With SCAN, we obtain for indium monosulfide [Pnnm, #58] (input structure in space group 58, Pnnm) a volume of 24.9 Å³ per atom. Experiment gives it a volume of 23.29 Å³/atom (diffraction).
Calculations on a two-dimensional crystal of AsP with LDA yield an electron affinity of 4.04 eV.
With PBE, we obtain for Y3NiAlS7 [P63] (-2% biaxial strain in the (0001) plane) (remark: not the ground state; doubtful) a largest spin moment on one atom of 0.036 μB.
Calculations on alpha-tin(II) selenide [Pnma, #62] (+1.5% uniaxial strain parallel to [010]) with PBE0@PBE yield a calculated smallest direct gap of 1.804 eV. In experiments on unstrained SnSe (orthorhombic (GeS-type, Pnma)), the smallest direct gap is 1.07 eV (single crystal, 20 K, photoreflectance).
Calculations on Cr2Re2O9 [Fdd2, #43] with PBE+U yield a largest spin moment on one atom of 2.920 μB.
Calculations on Ag6Cu6Sn3Sb [Pmm2] (-1.5% biaxial strain in the (001) plane) with MACE-MPA-0 (machine-learned potential) yield a volume of 17.1 Å³ per atom.
With PBE, we obtain for LN [Cmcm, #63] a density of 3.432 g/cm³, a mean distance to the nearest neighbour of 1.913 Å, a lattice constant a of 6.607 Å, a lattice constant b of 7.643 Å, a lattice constant c of 5.667 Å and a shortest distance from Nb to another atom of 1.785 Å. Experiment gives LiNbO3 (R3c) a density of 4.63 g/cm³ (single crystal).
With PBEsol, we obtain for WMoSi4 [C2/m, #12] (-1% uniaxial strain parallel to [100]) an energy relative to the unstrained cell of 2.167 meV/atom and a uniaxial stress, positive in tension of -5.120 GPa.
With PBE, we obtain for TaNbP2 [P3m1, #156] a mean Fermi velocity of 2.255 10⁵ m/s.
With PBEsol, we obtain for In3GaP2As2 [Cm, #8] (+3% isotropic strain within the (001) plane) an energy relative to the unstrained cell of 13.63 meV/atom and a mean in-plane stress, positive in tension of 2.917 GPa.
With PBEsol, we obtain for HfSn3O8 [C2/m, #12] a volume of 12.3 Å³ per atom.
Calculations on SnGe2O6 [C222] with LDA yield a volume of 17.8 Å³ per atom.
With PBEsol, we obtain for titania [P6222, #180] (-4.5% isotropic strain within the (11-20) plane) a strain normal to the (11-20) plane of 5.834 %.
Calculations on CoPd [P-6m2, #187] with PBE+D2 yield a density of states within about 0.2 eV of the Fermi level of 1.014 states/eV per atom, a mean Fermi velocity of 3.337 10⁵ m/s, a spin polarisation near the Fermi level of -74.18 % and a largest spin moment on one atom of 1.931 μB. As measured, CoPd (alloy, Fm-3m) has an ordered moment of 2 μB (for Co, neutron diffuse scattering).
Calculations on As2S2Te [I41md, #109] with rev-vdW-DF2 yield a calculated band gap of 1.20 eV.
With PET-OMat-S (machine-learned potential), we obtain for Cr3NaN [P-4m2, #115] (remark: doubtful) an energy of formation of 0.39 eV per atom.
Calculations on GeSi6 [R3m, #160] (-1% isotropic strain within the (0001) plane) with TPSS (remark: doubtful: a label or description may not fit the structure that was computed) yield a mean electron mass of 0.26 electron masses.
With HSE03, we obtain for PbGeMoO6 [P312, #149] a calculated band gap of 1.51 eV.
Calculations on double perovskite tricalcium tungstate (+1.6% equibiaxial strain in (001), other strain components zero) with HSE06@PBE yield a calculated band gap of 4.90 eV. As measured, unstrained Ca3WO6 (P21/c) has a band gap of 3.6 eV (powder, diffuse reflectance).
Calculations on Na5MnO5 [C2/c] (spins alternating (001) planes) with PBE yield a net moment of 0.00 μB per atom.
With PBE, we obtain for B2 TiRu a density of states within about 0.2 eV of the Fermi level of 0.255 states/eV per atom and a mean Fermi velocity of 7.337 10⁵ m/s.
With PBEsol, we obtain for AgCuAl2 [P-6m2, #187] (-1.5% isotropic strain within the (0001) plane) (remark: doubtful) an energy relative to the unstrained cell of 4.785 meV/atom.
Calculations on niobium subcarbide [Pnma, #62] (+2.25% isotropic strain within the (001) plane) with PBEsol yield a volume of 14.1 Å³ per atom.
With r2SCAN, we obtain for Mg3Zn5Te8 [Pm, #6] a hole mass (harmonic mean over directions) of 0.314 m_e and an energy relative to the Pmm2 order with 54% unlike pairs of -2.892 meV/atom.
Calculations on Ca3AsNbO7 [I4mm, #107] with PBE+D3(BJ) yield an energy of formation of -2.53 eV per atom.
With PBEsol, we obtain for LaLuAl2O6 [P-3m1] a mean electron mass of 0.38 electron masses.
With PBEsol, we obtain for GaAlNAs [P3m1] (+2% biaxial strain in the (0001) plane) a strain normal to the (0001) plane of -1.075 %.
With r2SCAN, we obtain for In2GaAlAs3P [Cm, #8] (+2.4% isotropic strain within the (001) plane) a mean electron mass of 0.06 electron masses.
Calculations on Sc3InN4 [R-3m] (-0.75% uniaxial strain along [1-100]) with PBE yield a lattice constant a of 3.218 Å, a lattice constant c of 31.44 Å, a density of 5.378 g/cm³, a mean distance to the nearest neighbour of 2.255 Å, a shortest distance from In to its first shell of neighbours of 2.313 Å and a longest distance from In to its first shell of neighbours of 2.330 Å.
Calculations on Nb6SiC2N3 [Amm2, #38] (-0.8% uniaxial strain parallel to [001]) with r2SCAN yield a lattice constant a of 5.988 Å, a lattice constant b of 2.993 Å, a lattice constant c of 16.16 Å, a density of 7.472 g/cm³, a mean distance to the nearest neighbour of 2.260 Å and a shortest distance from C to its first shell of neighbours of 2.214 Å.
With PBE+D3(BJ), we obtain for NbTaTe4 [R3m, #160] (pressurized to 1.5 GPa) a lattice constant a of 3.603 Å, a lattice constant c of 39.56 Å, a density of 8.784 g/cm³, a mean distance to the nearest neighbour of 2.775 Å and a mean distance from the Te site to its 3 nearest neighbours of 2.776 Å.
Calculations on hexagonal GeSb4Te7 [P-3m1] with rev-vdW-DF2 yield an energy of formation of -0.13 eV per atom. In the lab, it shows a formation enthalpy of -135.32 kJ/mol (layered tetradymite-like, 298 K, silver-saturated, extrapolated from 455-505 K, EMF of galvanic cells).